Simulation summary

| compound | space group | theory | result | observed |
|---|---|---|---|---|
| Zn2Pt2O7 | Fd-3m | DFT (r2SCAN) | saturation magnetic polarisation Js 0.17 T; spin polarization at EF -61 % | - |
| BaMn4Se8 | R-3m | r²SCAN+rVV10 | saturation magnetic polarisation Js 0.46 T; spin polarization at EF 100 % | - |
| Cs2Ce4Cu4S9 | C2/m | DFT (r2SCAN) | saturation magnetic polarisation Js 0.099 T; spin polarization at EF 99 % | - |
| Y4ScAg3 | Pmmm | DFT (r2SCAN) | saturation magnetic polarisation Js 0.023 T; spin polarization at EF 19 % | - |
| Fe2NiSi | I4/mmm | DFT (r2SCAN) | saturation magnetic polarisation Js 1.34 T; spin polarization at EF -6 % | Fe2NiSi (inverse Heusler, Hg2CuTi type, F-43m): saturation moment per atom 1.025 μB (SQUID magnetometry) |
| V5S6 | P-31c | DFT (r2SCAN) | saturation magnetic polarisation Js 0.13 T; spin polarization at EF 76 % | - |
| V2MoFe | P4/mmm | DFT (r2SCAN) | saturation magnetic polarisation Js 0.14 T; spin polarization at EF 20 % | - |
| BaGa(PO4)2 | P-3 | DFT (r2SCAN) | saturation magnetic polarisation Js 0.073 T; spin polarization at EF -100 % | - |
| Na3MnOS3 | Cmc21 | DFT (r2SCAN) | saturation magnetic polarisation Js 0.14 T | - |
| CoPdCu | P4/nmm | DFT (r2SCAN) | saturation magnetic polarisation Js 0.66 T; spin polarization at EF -65 % | - |
| FeF6 | C2/c | r²SCAN+U+rVV10 | saturation magnetic polarisation Js 0.49 T | - |
| La4CuZnRh2O12 | P-1 | r²SCAN+U | saturation magnetic polarisation Js 0.14 T | - |
| C12H20CoN6O8S2 | C2/m | r²SCAN+rVV10 | saturation magnetic polarisation Js 0.070 T | - |
| BaCu2Ge3O9·H2O | Cmcm | r²SCAN+U | saturation magnetic polarisation Js 0.11 T | - |
| MnFe3 | P63/mmc | DFT (r2SCAN) | saturation magnetic polarisation Js 0.73 T; spin polarization at EF -84 % | - |
| Ba4SrU3O12 | C2 | r²SCAN+U | saturation magnetic polarisation Js 0.13 T | - |